DFT results

MnLaSi2 (Cmcm) by r2SCAN meta-GGA → V/N 20 Å^3/atom; vs experimental value: volume = 18.86 Å³/atom (293 K, diffraction)
Ag2SiP2 (I-42d) by r2SCAN, without spin-orbit coupling, at 300 K → conduction-band density of states effective mass 0.36 mₑ, hole density-of-states effective mass 0.29 mₑ
HoLi3P2 (P-3m1) by r2SCAN meta-GGA → r2SCAN electron-phonon coupling constant λ at a doping of 0.1 holes per atom 0.23, r2SCAN ω_ln for hole doping of 0.1 per atom 25.7 meV, superconducting critical temperature T_c at a hole doping of 0.1 per atom (anisotropic theory, r2SCAN) 0.0 K, superconducting T_c at 0.1 holes/atom (r2SCAN) 0.0 K
GaCeSbO6 (P312) by r2SCAN meta-GGA → formation energy from the elements -2.4 eV per atom
ZnCo4Ti3 (R-3m), (01-12)-oriented surface by r2SCAN meta-GGA → surface energy per unit area 2.6 J m⁻²
Ga2SiTe (I-42d) by DD-r2SCANH with spin-orbit coupling → DD-r2SCANH minimum direct gap minus fundamental gap 0.13 eV
PtCaSr (P21/c) by r2SCAN, for the best-conducting or the mean polarisation (remark: above a zero of ε1 at 2.78 eV that is too damped to count) → lowest plasmon resonance energy (max-conductivity or avg. polarization) 8.25 eV
Mg4Au2In5 (P2/m), (10-1) surface by r2SCAN meta-GGA → work function φ 4.3 eV
Bi3PbIn4 (I4/mcm), (100)-oriented surface by r2SCAN meta-GGA → surface energy per unit area 0.3 J m⁻²
K2GeP2 (Ibam) by r2SCAN+rVV10 → formation energy from the elements -0.5 eV per atom
AlKSb4 (Pnma) by r2SCAN+rVV10 → κ_L along a at 300 K (BTE, r2SCAN) 0.81 W/(m K), component of the lattice thermal conductivity tensor along b at 300 K (DFT-r2SCAN, BTE) 3.30 W/(m K), lattice thermal conductivity κ_L in the c direction at 300 K from the phonon BTE with the r2SCAN functional 0.79 W/(m K), phonon mean-free-path at a normalised accumulated thermal conductivity of 0.5 at 300 K (Peierls–Boltzmann equation, r²SCAN) 16.9 nm, isotopically pure average lattice thermal conductivity at 300 K (r2SCAN, BTE) 1.66 W/(m K), relative weight of four-phonon processes in the scattering of heat-conducting phonons at 300 K (r2SCAN Boltzmann transport) 12.0 %
Fe2Mn13 (P-1), (001)-oriented surface by r2SCAN meta-GGA → surface energy per unit area 1.6 J m⁻²
Ba2Zn2As3 (C2/m), gap: own, wavelength: 193, period: 100, width: 30, height: 150 by Meep, on r2SCAN → wire-grid polarizer extinction ratio at 193 nm 15.2 dB, WGP transmittance at 193 nm 28 %
Nb3ZrC4 (R-3m) by r2SCAN meta-GGA → Drude plasma frequency calculated with r2SCAN 5.60 eV, ρ(300 K) for 8 nm × 8 nm wire from r2SCAN 49.1 μΩ·cm, phonon contribution to the resistivity at 77 K (Ziman formula, r2SCAN meta-GGA) 4.15 μΩ·cm, Drude momentum relaxation time at T = 300 K calculated with r²SCAN 4.5 fs, r2SCAN phonon-limited TCR at 300 K 0.414 % per K, r2SCAN electrical resistivity anisotropy ratio (max/min) 1.02
Cs2Te3 (Cmc21) by strained cells' levels (r2SCAN, without spin-orbit coupling) → deformation potential Ξ of the conduction band 1.1 eV
GaCsS2-mC16 by r2SCAN meta-GGA → r2SCAN high-frequency relative permittivity 3.45